DFT results

Crystal; Symmetry; Method; Volume per atom [Å³ per atom]; measured
RhV8; R-3, No. 148; DFT (r2SCAN); 13; -
MnP-type rhodium monosilicide; -; DFT (r2SCAN); 14; RhSi (P21/c): volume 13.04 Å³/atom (diffraction)
Ge2MoO6; C2/c, No. 15; r2SCAN+U+rVV10; 13; -
Bi6O12Zr; R-3, No. 148; r2SCAN+rVV10; 15; -
La3N2Sb; Cmcm, No. 63; DFT (r2SCAN); 28; -
Bi4O9Zn; P2/c, No. 13; DFT (r2SCAN); 14; -
CoHf2; I4/mcm, No. 140; DFT (r2SCAN); 18; -
SbSiTe3; R-3, No. 148; r2SCAN+rVV10; 32; -
Ge2O7SrZr; C2, No. 5; DFT (r2SCAN); 14; -
Fe3Sn; P63/mmc; OFR2; 14; volume 13.98 Å³/atom (diffraction)
ordered VW0.5Mo0.5; Fm-3m, No. 225; DFT (r2SCAN); 14; -
rock salt titanium(III) nitride; -; DFT (r2SCAN); 10; volume 9.49 Å³/atom (diffraction)
CaPo; Fm-3m; HSEsol; 34; -
skutterudite Ir2S3Sn3; -; DFT (r2SCAN); 21; -
AsCuLaO; P4/nmm, No. 129; hybrid DFT (HSE06); 18; -
Cu2GaLa2; Immm, No. 71; DFT (r2SCAN); 22; -